DFT results

DFT-r2SCAN gives a (110) thin film of AlCo<sub>2</sub>Ru (film thickness ~8 Å) a mean density of states in a window of roughly ±0.2 eV centred on E<sub>F</sub> of 0.584 states/eV per atom, a spin polarization near E<sub>F</sub> of -25.23 % and a largest local magnetic moment (spin contribution) of 1.630 μ_B.
DFT (LDA) predicts that the (111) surface of NiRh<sub>3</sub> in Pm-3m (film thickness 4.3 Å) (remark: doubtful) has a mean density of states in a window of roughly ±0.2 eV centred on E<sub>F</sub> of 2.003 states/eV per atom.
r2SCAN+D3(BJ) predicts that SnAs (tin arsenide) in R3m has a mean density of states in a window of roughly ±0.2 eV centred on E<sub>F</sub> of 0.040 states/eV per atom.
HSE12s+SOC gives a (110) film of BaSr2Zn (about 8 Å thick (on the ordered crystal's own axes)) a mean density of states in a window of roughly ±0.2 eV centred on E<sub>F</sub> of 1.032 states/eV per atom.
HSE12 gives the (100) surface of CuRh in I4<sub>1</sub>/amd (film thickness 11.1 Å) a mean density of states in a window of roughly ±0.2 eV centred on E<sub>F</sub> of 0.515 states/eV per atom.
DFT-PBEsol predicts that the (100) surface of MoPd7 in I4/mmm (7.8 Å film) has a mean density of states in a window of roughly ±0.2 eV centred on E<sub>F</sub> of 0.985 states/eV per atom.
DFT-PBEsol predicts that the (001) surface of W<sub>5</sub>V<sub>2</sub> in C2/m (film thickness 13.7 Å) has a mean density of states in a window of roughly ±0.2 eV centred on E<sub>F</sub> of 0.662 states/eV per atom.
vdW-DF-cx gives a (001) film of Sr2PdIn2 (about 11 Å thick (on the ordered crystal's own axes)) a mean density of states in a window of roughly ±0.2 eV centred on E<sub>F</sub> of 0.768 states/eV per atom.
DFT-HSE06 predicts that the (110) surface of InAgCa<sub>2</sub> in Fm-3m (film thickness 10.5 Å) has a mean density of states in a window of roughly ±0.2 eV centred on E<sub>F</sub> of 0.539 states/eV per atom.
DFT-r2SCAN gives the (110) surface of InPd<sub>2</sub>Gd in Fm-3m (film thickness 9.5 Å) a mean density of states in a window of roughly ±0.2 eV centred on E<sub>F</sub> of 0.524 states/eV per atom, a spin polarization near E<sub>F</sub> of 4.04 % and a largest local magnetic moment (spin contribution) of 6.848 μ_B.
DFT-r2SCAN gives Ni<sub>3</sub>PdPtFe<sub>5</sub> in Amm2 a mean density of states in a window of roughly ±0.2 eV centred on E<sub>F</sub> of 0.546 states/eV per atom, a spin polarization near E<sub>F</sub> of -52.33 % and a largest local magnetic moment (spin contribution) of 3.031 μ_B.
DFT-r2SCAN predicts that D03 Fe<sub>3</sub>Ge has a mean density of states in a window of roughly ±0.2 eV centred on E<sub>F</sub> of 0.698 states/eV per atom, an average band velocity magnitude at E<sub>F</sub> of 4.017 10⁵ m/s, a spin polarization near E<sub>F</sub> of -43.29 % and a largest local magnetic moment (spin contribution) of 2.608 μ_B. Experimentally, Fe3Ge (Pm-3m) has an ordered moment of 2.2 μB (for Fe, magnetization and Mossbauer spectroscopy).